{"compound": "ordered Mg0.2Cd0.8Se", "space_group": "I-4", "method": "r2SCAN+rVV10", "atomic volume [Å3/atom]": 28}
{"compound": "Ag2GeSeTe2", "space_group": "Cmc21", "method": "r2SCAN+rVV10", "atomic volume [Å3/atom]": 29}
{"compound": "B2Be2CaFKO6", "space_group": "P-31c", "method": "DFT (r2SCAN)", "atomic volume [Å3/atom]": 11, "measured": "volume = 10.73 Å³/atom (293 K, diffraction)"}
{"compound": "Pt2Te3", "space_group": "R-3m", "method": "r2SCAN+rVV10", "atomic volume [Å3/atom]": 24, "measured": "volume = 23.54 Å³/atom (diffraction)"}
{"compound": "Bi3O7Sc", "space_group": "C2221", "method": "DFT (r2SCAN)", "atomic volume [Å3/atom]": 14}
{"compound": "CrHoO3", "space_group": "Pnma", "method": "r2SCAN+U", "atomic volume [Å3/atom]": 11}
{"compound": "AsTiZr", "space_group": "I4/mmm", "method": "DFT (r2SCAN)", "atomic volume [Å3/atom]": 18}
{"compound": "Li8N2Te", "space_group": "I41md", "method": "DFT (r2SCAN)", "atomic volume [Å3/atom]": 12}
{"compound": "CaV2O2F8", "space_group": "C2/m", "method": "r2SCAN+rVV10", "atomic volume [Å3/atom]": 13}
{"compound": "Ba4CoO12Re2", "space_group": "R-3m", "method": "r2SCAN+U", "atomic volume [Å3/atom]": 14}
{"compound": "Cu6LuO8", "space_group": "Fm-3m", "method": "DFT (r2SCAN)", "atomic volume [Å3/atom]": 13}
{"compound": "AlHoO3 perovskite", "method": "DFT (r2SCAN)", "atomic volume [Å3/atom]": 10, "measured": "volume = 10.17 Å³/atom (diffraction)"}
{"compound": "Cu2ZnSiTeSe3", "space_group": "Cm", "method": "DFT (r2SCAN)", "atomic volume [Å3/atom]": 22}
{"compound": "AsPRu", "space_group": "Pmn21", "method": "DFT (r2SCAN)", "atomic volume [Å3/atom]": 16}
{"compound": "MnO3Ti", "space_group": "R3c", "method": "r2SCAN+U", "atomic volume [Å3/atom]": 11, "measured": "MnO3Ti (R-3): volume = 10.89 Å³/atom (diffraction)"}
{"compound": "BiO9V3", "space_group": "C2221", "method": "DFT (r2SCAN)", "atomic volume [Å3/atom]": 15}
{"compound": "maricite-type NaNiO4P", "method": "r2SCAN+U", "atomic volume [Å3/atom]": 10}
{"compound": "BiNiO6Sb", "space_group": "P42nm", "method": "r2SCAN+U", "atomic volume [Å3/atom]": 12}
{"compound": "CuF6Sr2", "space_group": "Pba2", "method": "DFT (r2SCAN)", "atomic volume [Å3/atom]": 15, "measured": "CuF6Sr2 (Cmce): volume = 14.88 Å³/atom (diffraction)"}
{"compound": "AlO6Ta2", "space_group": "P42/mnm", "method": "DFT (r2SCAN)", "atomic volume [Å3/atom]": 11}
{"compound": "K2RaSnTe4", "space_group": "I-42m", "method": "r2SCAN+rVV10", "atomic volume [Å3/atom]": 38}
{"compound": "NTiZr", "space_group": "Pmmn", "method": "DFT (r2SCAN)", "atomic volume [Å3/atom]": 14}
{"compound": "Na2UF6", "space_group": "P-3", "method": "r2SCAN+U", "atomic volume [Å3/atom]": 13, "measured": "Na2UF6 (P3): volume = 13.01 Å³/atom (diffraction)"}
{"compound": "O4TaTi", "space_group": "Cmm2", "method": "r2SCAN+U", "atomic volume [Å3/atom]": 11}